According to DFT (r2SCAN), AuNb (No. 51) (keeping the NbPt lattice) has an electron-phonon mass enhancement parameter λ of 0.360 and an electron MFP at room temperature of 6.957 nm.

At the DFT (PBEsol) level, CdNi₄Sc (No. 216) (keeping the ScNi₄Zn lattice) shows an electron-phonon mass enhancement parameter λ of 0.138 and an electron MFP at room temperature of 10.97 nm.

According to DFT (r2SCAN), ZnAgSr₂ (No. 225) has an electron-phonon mass enhancement parameter λ of 0.501 and an electron MFP at room temperature of 5.756 nm.

At the DFT (r2SCAN) level, Co₂MoHf₂Ta (No. 42) shows an electron-phonon mass enhancement parameter λ of 0.953 and an electron MFP at room temperature of 1.601 nm.

At the DFT (r2SCAN) level, CuMo₃ (No. 65) shows an electron-phonon mass enhancement parameter λ of 0.473 and an electron MFP at room temperature of 8.539 nm.

According to DFT (r2SCAN), SnNbTi₂ (No. 40) (keeping the Ti₂VSn lattice) (remark: doubtful) has an electron-phonon mass enhancement parameter λ of 1.278 and an electron MFP at room temperature of 1.003 nm.

At the DFT (r2SCAN) level, Pd₂Ca₂Si (No. 71) (keeping the La₂Pd₂Si lattice) shows an electron-phonon mass enhancement parameter λ of 0.467 and an electron MFP at room temperature of 5.988 nm.

At the DFT (PBEsol) level, ordered Ta₀.₅Nb₀.₅ (No. 67) (keeping the TaW lattice) shows an electron-phonon mass enhancement parameter λ of 1.064 and an electron MFP at room temperature of 3.272 nm. Experimentally, unstrained TaNb (alloy, Im-3m) has an electron–phonon coupling constant of 0.708 (by McMillan's formula).

According to DFT (PBEsol), AlCo (No. 123) has an electron-phonon mass enhancement parameter λ of 0.062 and an electron MFP at room temperature of 64.33 nm.

At the DFT (r2SCAN) level, Ag₄ZrY (No. 65) shows an electron-phonon mass enhancement parameter λ of 0.173 and an electron MFP at room temperature of 12.03 nm.

According to DFT (r2SCAN), RhNiMo₂ (No. 25) has an electron-phonon mass enhancement parameter λ of 0.413 and an electron MFP at room temperature of 5.413 nm.

At the DFT (PBEsol) level, LiBa₂ (No. 140) shows an electron-phonon mass enhancement parameter λ of 0.757 and an electron MFP at room temperature of 1.976 nm.

According to DFT (r2SCAN), TaSi (No. 71) (remark: doubtful) has an electron-phonon mass enhancement parameter λ of 0.121 and an electron MFP at room temperature of 23.81 nm.

According to DFT (r2SCAN), La2AgZn3 (Cm) has an electron-phonon mass enhancement parameter λ of 1.048 and an electron MFP at room temperature of 1.965 nm.

At the DFT (r2SCAN) level, Ge₃C (No. 156) (-0.8% equibiaxial strain in (101̄0)) shows an electron-phonon mass enhancement parameter λ of 0.293 and an electron MFP at room temperature of 8.721 nm.

At the DFT (PBEsol) level, LaTiC (Pmmn) (on the lattice of LaScC) shows an electron-phonon mass enhancement parameter λ of 0.586 and an electron MFP at room temperature of 2.461 nm.

At the DFT (r2SCAN) level, AgLiMg₂ (No. 225) shows an electron-phonon mass enhancement parameter λ of 0.257 and an electron MFP at room temperature of 21.45 nm.

At the DFT (PBEsol) level, InV₅ (No. 65) shows an electron-phonon mass enhancement parameter λ of 0.446 and an electron MFP at room temperature of 3.201 nm.

According to DFT (r2SCAN), Cu₃Ca₂ (No. 71) has an electron-phonon mass enhancement parameter λ of 0.285 and an electron MFP at room temperature of 10.37 nm.

According to DFT (PBEsol), ordered TaSi₀.₅Ge₁.₅ (No. 8) (keeping the Mo₂SiGe₃ lattice) has an electron-phonon mass enhancement parameter λ of 0.233 and an electron MFP at room temperature of 16.42 nm.

At the DFT (r2SCAN) level, ZrHfN (No. 31) shows an electron-phonon mass enhancement parameter λ of 0.488 and an electron MFP at room temperature of 4.994 nm.

At the DFT (r2SCAN) level, AlV (No. 65) shows an electron-phonon mass enhancement parameter λ of 0.250 and an electron MFP at room temperature of 10.05 nm.

According to DFT (PBEsol), Al₃Ag (No. 11) has an electron-phonon mass enhancement parameter λ of 0.402 and an electron MFP at room temperature of 13.63 nm.

At the DFT (PBEsol) level, NiGe₂ (No. 58) (keeping the PtGe₂ lattice) shows an electron-phonon mass enhancement parameter λ of 0.747 and an electron MFP at room temperature of 3.918 nm.

At the DFT (r2SCAN) level, Co3NiSi8 (Pm-3m) (+4.5% biaxial strain in the (110) plane, other dimensions held) shows an electron-phonon mass enhancement parameter λ of 0.387 and an electron MFP at room temperature of 10.33 nm.

At the DFT (PBEsol) level, CaLaN4 (C2) (on the lattice of SrLaN4) shows an electron-phonon mass enhancement parameter λ of 0.496 and an electron MFP at room temperature of 4.682 nm.

At the DFT (r2SCAN) level, NbWB2 (Pmc21) shows an electron-phonon mass enhancement parameter λ of 0.696 and an electron MFP at room temperature of 5.509 nm.

At the DFT (r2SCAN) level, Al₄Pd₂Ir (No. 65) shows an electron-phonon mass enhancement parameter λ of 0.285 and an electron MFP at room temperature of 14.67 nm.

According to DFT (r2SCAN), AgRu₂W (No. 40) (keeping the WRu₂Ir lattice) has an electron-phonon mass enhancement parameter λ of 0.544 and an electron MFP at room temperature of 3.414 nm.

At the DFT (r2SCAN) level, HfGe2 (Fddd) shows an electron-phonon mass enhancement parameter λ of 0.443 and an electron MFP at room temperature of 9.530 nm.

At the DFT (PBEsol) level, MoW₂Si (No. 40) (keeping the V₂MoSi lattice) shows an electron-phonon mass enhancement parameter λ of 0.355 and an electron MFP at room temperature of 10.46 nm.

According to DFT (r2SCAN), GaAgSr₂ (No. 38) has an electron-phonon mass enhancement parameter λ of 0.542 and an electron MFP at room temperature of 4.537 nm.